{"compound": "B5PAs3Sb", "space_group": "R3m", "system": "+3% biaxial strain in the (10-10) plane, other dimensions held", "method": "GFN1-xTB (tight binding)", "calculated lowest direct bandgap [eV]": 1.343}
{"compound": "sodium octafluorotantalate", "space_group": "C2/c", "system": "(100) biaxial strain, ε = -2%", "method": "GW (G0W0 from PBE)", "calculated lowest direct bandgap [eV]": 9.115}
{"compound": "SrB6", "space_group": "Pm-3m", "system": "-0.75% uniaxial strain along [110]", "method": "PBE0", "calculated lowest direct bandgap [eV]": 1.062, "measured": "unstrained SrB6 (cubic hexaboride (CaB6 type), Pm-3m): band gap = 1.0 eV (20 K, ARPES)"}
{"compound": "TaNb2VO10", "space_group": "Cm", "method": "DFT-r2SCAN", "calculated lowest direct bandgap [eV]": 1.524}
{"compound": "Ga7AlAs2Sb6", "space_group": "Pm", "system": "+2.4% biaxial strain in the (001) plane, other dimensions held", "method": "DFT-HSE06", "calculated lowest direct bandgap [eV]": 0.155}
{"compound": "La2AgP2O", "space_group": "C2/m", "method": "DFT-HSE06", "calculated lowest direct bandgap [eV]": 0.652}
{"compound": "SrMgSi", "space_group": "Pnma", "method": "revM11", "remark": "doubtful", "calculated lowest direct bandgap [eV]": 4.297}
{"compound": "KLaZrTiO6", "space_group": "F-43m", "method": "DFT-HSE06", "calculated lowest direct bandgap [eV]": 3.804}
{"compound": "In2Ga2PAs3", "space_group": "F-43m", "method": "SCAN0", "calculated lowest direct bandgap [eV]": 1.678}
{"compound": "Be2Si2P3As", "space_group": "C2", "method": "DFT-HSE06", "calculated lowest direct bandgap [eV]": 1.791, "hole conductivity effective mass (directional harmonic mean) [m0]": 0.281}
{"compound": "C3H5N3O8", "space_group": "Cmc21", "system": "(001) biaxial strain, ε = -1.5%", "method": "revPBE0", "calculated lowest direct bandgap [eV]": 6.434}
{"compound": "C2H8CaN2O4Te2", "space_group": "P21/c", "system": "at 8 GPa", "method": "DFT-HSE06", "calculated lowest direct bandgap [eV]": 3.922}
{"compound": "C8H10N2", "space_group": "P21/c", "system": "at 2 GPa", "method": "non-SCC DFTB+LJ (tight binding)", "calculated lowest direct bandgap [eV]": 8.053}
{"compound": "GeH3BCl5NSi", "space_group": "P21/m", "method": "PBEsol+D3", "calculated lowest direct bandgap [eV]": 5.152}
{"compound": "MgCd2Zn3Te6", "space_group": "P3m1", "method": "evGW0@PBEsol", "calculated lowest direct bandgap [eV]": 1.910}
{"compound": "magnesium gallate", "space_group": "R3m", "method": "DFT-PBEsol", "calculated lowest direct bandgap [eV]": 2.511}
{"compound": "AgRhGeS4", "space_group": "Imma", "method": "DFT-r2SCAN", "calculated lowest direct bandgap [eV]": 1.046}
{"compound": "Ga5N2P2As", "space_group": "Imm2", "system": "+2% uniaxial strain along [010]", "method": "GW (G0W0 from r2SCAN)", "calculated lowest direct bandgap [eV]": 1.437}
{"compound": "Cd3Hg2STe4", "space_group": "R3m", "method": "DFT-HSE06", "calculated lowest direct bandgap [eV]": 0.688}
{"compound": "silicon", "space_group": "P43212", "method": "DFT-r2SCAN", "calculated lowest direct bandgap [eV]": 1.653, "measured": "Si (Fd-3m): smallest direct gap = 3.5 eV (single crystal, approximate)"}
{"compound": "Pb2YSbO6", "space_group": "Fm-3m", "method": "evGW0@r2SCAN", "calculated lowest direct bandgap [eV]": 2.807, "median optical transition energy E_med [eV]": 6.285}
{"compound": "CsHgTlCl6", "space_group": "P312", "system": "+2% [11-20] uniaxial strain", "method": "DFT-HSE06", "calculated lowest direct bandgap [eV]": 3.334, "E_strained − E_unstrained [meV atom⁻¹]": 0.206, "axial stress under uniaxial loading (tensile positive) [GPa]": 0.113}
{"compound": "C4H9NO2Se", "space_group": "P-1", "system": "+1% uniaxial strain along [010], other dimensions held", "method": "r2SCAN+D3(BJ)+SOC", "calculated lowest direct bandgap [eV]": 4.377}
{"compound": "InGa2AlAs4", "space_group": "I-4", "system": "in the InGa2AlP4 lattice", "method": "DFT-PBEsol", "calculated lowest direct bandgap [eV]": 1.251}